Calculated properties

Compound  Symmetry  System  experimental value  Method  Remark  Result
beta-GaS  -  uniaxial [11̄00] strain of +1.5%  unstrained GaS (GaS type, P63/mmc): a = 3.585 Å; unstrained GaS (hexagonal (lamellar), P63/mmc): density = 3.86 g/cm³  PBE+D3(BJ)  -  a-axis lattice constant 3.624 Å; c-axis length 15.37 Å; volumetric mass density 3.902 g cm⁻³; mean nearest-neighbour (NN) spacing 2.343 Å; minimum distance from S to its nearest neighbors 2.343 Å; longest S bond length in the first coordination shell 2.353 Å
Co4HfZrSi4  P4/mmm  +2.4% uniaxial strain along [110]  -  r²SCAN  -  mean strain normal to the load axis -0.541 %
Ga2SiO5  Pnnm  +1% biaxial strain in the (010) plane  -  SevenNet-l3i5+D3(BJ) (machine-learned potential)  -  V/N 12.0 Å3/atom
Hg2Ge  I41/amd  -  -  PBEsol  -  E_f 0.35 eV atom⁻¹
InGaNSb  P3m1, no. 156  (0001) biaxial strain, ε = +3%  -  PBE  doubtful  average band velocity magnitude at E_F 4.256 10⁵ m/s; strain energy per atom 14.87 meV atom⁻¹
Ca4Se3Te  Cm  -  -  HSE06@PBE  -  calculated electronic band gap 3.30 eV
rock-salt HfN  Fm3̄m, no. 225  -  C44 = 150 GPa (295 K, neutron scattering), Poisson's ratio = 0.25 (cubic), Debye temperature = 291 K (NaCl type, 298 K, diffraction, X-ray Debye-Waller factors)  LDA  -  C44 127.8 GPa; Poisson's ratio (Hill) 0.259; polycrystalline longitudinal elastic wave velocity v_l 6.169 km s⁻¹; transverse wave speed c_T in a polycrystalline solid 3.518 km s⁻¹; Debye temperature (elastic) 521.4 K
HfZrO4  -  sheet  -  PBEsol  -  CBM depth below vacuum 3.39 eV